{"formula": "SbGaN₂", "sg": "No. 164", "xc": "DFT (r2SCAN)", "volume per atom [A^3/atom]": 13.7}
{"formula": "Hg₃Mg₅S₇Se", "sg": "No. 156", "case": "(0001) in-plane biaxial strain of -2%", "xc": "DFT-PBEsol", "volume per atom [A^3/atom]": 23.6}
{"formula": "HfTa3Si2C6", "sg": "P3m1", "xc": "PET-OMAD-S (machine-learned potential)", "volume per atom [A^3/atom]": 13.1}
{"formula": "Ni₄AgSe₈ (nickel silver selenide)", "sg": "No. 216", "case": "ε_[111] = +2.4%, uniaxial", "xc": "DFT (r2SCAN)", "volume per atom [A^3/atom]": 20.4}
{"formula": "Mg₂Ga₂Te₂Se₃", "sg": "No. 164", "xc": "PBEsol+D3(BJ)", "volume per atom [A^3/atom]": 24.2}
{"formula": "SnGe₃S₄", "sg": "No. 47", "case": "external pressure of 1.5 GPa", "xc": "SevenNet-l3i5 (machine-learned potential)", "volume per atom [A^3/atom]": 21.0}
{"formula": "Li-Bi compound LiBi", "sg": "No. 166", "xc": "TPSS", "volume per atom [A^3/atom]": 23.7}
{"formula": "Zr2Ta5", "sg": "I4/mmm", "xc": "MACE-MPA-0 (machine-learned potential)", "volume per atom [A^3/atom]": 19.6}
{"formula": "Mo-Co-Cu compound MoCoCu₂", "sg": "No. 123", "xc": "MACE-MPA-0 (machine-learned potential)", "volume per atom [A^3/atom]": 12.7}
{"formula": "W3Co2Cu3", "sg": "P-62m", "xc": "DFT (r2SCAN)", "volume per atom [A^3/atom]": 13.3}
{"formula": "MgAu2SiTe4", "sg": "I-42m", "xc": "PET-OMat-S+D3(BJ) (machine-learned potential)", "volume per atom [A^3/atom]": 30.0}
{"formula": "Pd4Zn3Ag2", "sg": "Immm", "xc": "DFT (r2SCAN)", "volume per atom [A^3/atom]": 14.9}
{"formula": "D022 NbAl3", "sg": "I4/mmm", "case": "-1% biaxial strain in the (110) plane", "xc": "revTPSS", "volume per atom [A^3/atom]": 15.4}
{"formula": "C₆H₂F₄O₂", "sg": "No. 14", "xc": "HSE06+D3", "volume per atom [A^3/atom]": 10.7}
{"formula": "AgC₂N₃", "sg": "No. 62", "case": "(001) in-plane biaxial strain of -1.5%", "xc": "DFT (r2SCAN)", "volume per atom [A^3/atom]": 14.4, "experimental value": "unstrained AgC2N3 (Pnma): volume 14.53 Å³/atom (diffraction)"}
{"formula": "A-type Gd₂O₃", "xc": "PET-OMat-S (machine-learned potential)", "volume per atom [A^3/atom]": 14.5, "experimental value": "Gd2O3 (Ia-3): volume 15.70 Å³/atom (diffraction)"}
{"formula": "VFe₅S₈ (vanadium iron sulfide)", "sg": "No. 6", "case": "(001) in-plane biaxial strain of -2.4%", "xc": "DFT (r2SCAN)", "volume per atom [A^3/atom]": 15.1}
{"formula": "Nb-Mo compound Nb₅Mo₃", "sg": "No. 123", "xc": "DFT-PBEsol", "remark": "doubtful: it relaxed to a cell whose proportions differ from the given one's by over 8%", "volume per atom [A^3/atom]": 16.6}
{"formula": "MnFe8Ni3", "sg": "Pmmm", "xc": "SevenNet-0 (machine-learned potential)", "volume per atom [A^3/atom]": 11.6}
{"formula": "BaTiSe₃ (barium titanium selenide)", "sg": "No. 194", "case": "ε_[0001] = -1%, uniaxial", "xc": "DFT (r2SCAN)", "volume per atom [A^3/atom]": 26.1}
{"formula": "C₅H₁₂N₂S", "sg": "No. 14", "xc": "rVV10", "remark": "doubtful: two programs disagree under rVV10", "volume per atom [A^3/atom]": 8.7, "experimental value": "volume 9.82 Å³/atom (293 K, diffraction)"}
{"formula": "Sr₂LiPd₄Sb₃ (strontium lithium palladium antimonide)", "sg": "No. 115", "xc": "DFT (r2SCAN)", "volume per atom [A^3/atom]": 22.4}
{"formula": "C4H9PO4S", "sg": "Pc", "case": "+2% uniaxial strain along [001]", "xc": "MACE-MPA-0+D3(BJ) (machine-learned potential)", "volume per atom [A^3/atom]": 11.3}
{"formula": "Mn-Au compound MnAu₇", "sg": "No. 139", "xc": "DFT-PBEsol", "volume per atom [A^3/atom]": 16.8}